Within PBEsol, Hf3MoW2N6 [R32] is found to have a computed band gap of 0.0 eV. Mo3Nb2Ta [P2/m] was studied in HSEsol, where its computed band gap equals 0.0 eV. Within HISS+SOC, AgCd3La2 [P-6m2] (in the La2AgIn3 lattice) is found to have a computed band gap of 0.0 eV. Within PBEsol, C5Nb2Si3 [R3m] is found to have a computed band gap of 0.0 eV. Within MS1, GeNi7 [Fm-3m] (+3.6% equibiaxial strain in (001)) is found to have a computed band gap of 0.0 eV. Cu2GaBS4 [I-4] was studied in HSE06, where its computed band gap equals 3.1 eV. BGaP2 [P3m1] (+2.4% equibiaxial strain in (10-10), other strain components zero) was studied in sX-LDA, where its computed band gap equals 0.5 eV. Within LDA (VWN), MnSe2 [P-3m1] (in the MnS2 lattice) is found to have a computed band gap of 0.0 eV. Within evGW@r2SCAN, Cs2H4Mg [I4/mmm] is found to have a computed band gap of 5.9 eV. Within r2SCANh+SOC, BaCdO6Se2 [R-3] is found to have a computed band gap of 5.3 eV. Within PBEsol, BaBi2S2O4 [C2] is found to have a computed band gap of 0.9 eV. Mg2Pb4S3Se3 [C2/m] was studied in r2SCAN, where its computed band gap equals 0.9 eV. Within DD-PBE0, AuGaZr [F-43m] is found to have a computed band gap of 0.8 eV. Within r2SCAN, HgMg5O6 [Amm2] is found to have a computed band gap of 0.6 eV. BOs [Immm] was studied in HSE06, where its computed band gap equals 0.0 eV. Within HSE06, ordered InP0.6As0.4 [R3m] is found to have a computed band gap of 0.9 eV. In the lab, InP0.6As0.4 (alloy, F-43m) shows a band gap of 0.93 eV (film, 4 K, photoluminescence). As2B3GaSb2 [Cm] ([010] axis strained uniaxially by +1%) was studied in LC-ωPBE, where its computed band gap equals 5.2 eV. Within PBEsol, Al2AsInP2 [P3m1] is found to have a computed band gap of 1.3 eV. V3Mo3Al2C4 [P3m1] was studied in HSE06, where its computed band gap equals 0.0 eV. SZn [P3m1] was studied in HSEsol, where its computed band gap equals 3.3 eV. As measured, SZn (phase not stated) has a band gap of 3.54 eV (bulk). Bi2CaHfO6 [R3] (-3.6% equibiaxial strain in (0001), other strain components zero) was studied in HSE06, where its computed band gap equals 4.3 eV. Within evGW0@r2SCAN, Ge2O7ScY [C2] is found to have a computed band gap of 6.8 eV. Within HISS, Al4In2N3P3 [P3m1] is found to have a computed band gap of 0.8 eV. FeSi-type RuSi [P213] ([001] axis strained uniaxially by +1.5%) was studied in HSE06, where its computed band gap equals 0.7 eV. As measured, unstrained RuSi (P213) has a band gap of 0.31 eV (activated resistivity). ordered Sc0.5Al0.5N [R-3m] (at p = 12 GPa) was studied in DD-r2SCANH, where its computed band gap equals 1.9 eV. Within HSE12s, HP3-S2Si is found to have a computed band gap of 4.3 eV. Al2SSi [I-42d] was studied in HSE06, where its computed band gap equals 1.8 eV. Within r2SCAN0, CdTe [Cm] is found to have a computed band gap of 2.5 eV. Measurements on CdTe (zinc blende, F-43m) find a band gap of 1.5 eV. Within GLLB-SC, cristobalite-type GeO2 [P41212] is found to have a computed band gap of 6.5 eV. In experiments on GeO2 (rutile, P42/mnm), the band gap is 4.68 eV (10 K, optical absorption). Within GW (G0W0@HSE06), CdIn2N4Si [I-42m] is found to have a computed band gap of 1.8 eV. Ni2P [Fm-3m] was studied in HSE06, where its computed band gap equals 0.0 eV. In experiments on Ni2P (P-62m), the band gap is 0 eV (metallic, no gap). Within HSE06, ordered Mg0.2Cd0.8Se [R3m] is found to have a computed band gap of 1.7 eV.